Computed values

| Crystal | Space group | Case | Theory | Remark | Magnetization M [μB/atom] | experiment |
|---|---|---|---|---|---|---|
| MnOs$_2$Sc$_2$Sn | P$\bar{3}$m1 | - | AM05 | - | 0.49 | - |
| AgMgNiSc | F$\bar{4}$3m | keeping the MgScPdNi lattice | LDA | - | 0.00 | - |
| Mn$_4$ScTi | F$\bar{4}$3m | biaxially strained by -3% in the (111) plane | PBEsol | - | 0.23 | - |
| FeSSb | Pmn2$_1$ | - | r²SCAN | - | 0.30 | - |
| AlFeNiTi | F$\bar{4}$3m | biaxially strained by +1.5% in the (001) plane | PBEsol+SOC | - | 0.09 | - |
| Cr$_2$InN$_3$Y$_6$ | C2/m | - | PBEsol | not the ground state | 0.68 | - |
| PtNi3 | R-3m | +3% shear strain between [1-100] and [0001] | r²SCAN | - | 0.65 | unstrained Ni0.75Pt0.25 (alloy): saturation moment per atom 0.44 μB |
| AuNi | P4/nmm | under an applied pressure of 6 GPa | r2SCAN+rVV10 | - | 0.30 | - |
| Co$_3$FeMg$_2$Sc$_6$ | I4mm | - | r²SCAN | - | 0.11 | - |
| O$_6$ScV$_3$ | R3 | - | BLYP | - | 0.60 | - |
| Ni3Au3Pd2 | C222 | - | PBEsol | - | 0.23 | - |
| MnZn3Te4 | P-42m | -0.8% biaxial strain in the (110) plane | HSE06 | - | 0.00 | - |
| FeMn4 | I4/m | at 8 GPa | MS-B86bl | - | 0.00 | - |
| MoS$_2$Se$_2$V | P3m1 | under an applied pressure of 4 GPa | r²SCAN | - | 0.16 | - |
| CuSiO3 | Pmma | -1.5% uniaxial strain along [010] | LC-ωPBE | not the ground state | 0.20 | - |
| europium dicarbide | I4/mmm | - | r²SCAN | - | 2.27 | EuC2 (C2/c): saturation moment per atom 2.233 μB (ceramic, 2.5 K, vibrating sample magnetometry up to 14 T) |
| Heusler Co$_2$ScSn | - | under an applied pressure of 15 GPa | OFR2 | - | 0.26 | Co2ScSn (Fm-3m) at ambient pressure: saturation moment per atom 0.255 μB (at 4.2 or 5 K) |
| MnRuSn4 | I422 | - | mBEEF | - | 0.56 | - |
| CrCu$_2$GaO$_4$ | C2/m | - | r²SCAN | - | 0.00 | - |
| Co$_2$MnPd | P4mm | - | AM05 | - | 1.82 | - |
| Cr$_3$Sb$_8$W | P422 | biaxially strained by -2.4% in the (110) plane | optPBE-vdW | - | 0.61 | - |
| BaIrPdO6 | P312 | -0.8% biaxial strain in the (0001) plane | BLYP | - | 0.33 | - |
| CoW | Pm$\bar{3}$m | keeping the CoFe lattice | HLE17 | - | 1.07 | - |
| Co8N | Fm-3m | +4.5% shear strain between [001] and [110] | r²SCAN | - | 1.51 | - |
| L12 FeNi$_3$ | Pm$\bar{3}$m | uniaxially strained by -3% along [110] | r²SCAN | - | 1.32 | unstrained FeNi3 (Pm-3m): saturation moment per atom 1.183 μB (magnetic induction) |
| AlFeO$_2$Sr$_6$ | Fm$\bar{3}$m | uniaxially strained by -1.5% along [111] | LDA | - | 0.22 | - |
| NdOs2Al2B | P4/mmm | - | PBEsol+SOC | doubtful | 0.00 | - |
| AlO$_3$Ti | R$\bar{3}$ | biaxially strained by +1% in the (0001) plane | AM05 | - | 0.20 | - |
| Fe$_4$Ir | I4/m | uniaxially strained by +3% along [110] | optB86b-vdW | - | 2.18 | - |
| Heusler AlCo$_2$Ta | - | - | PBEsol+SOC | - | 0.48 | saturation moment per atom 0.375 μB (L2_1) |
| InRh$_2$Ru | Fm$\bar{3}$m | - | PBEsol | - | 0.72 | - |
| Mn2InAl | P4/mmm | - | rev-vdW-DF2 | - | 1.20 | - |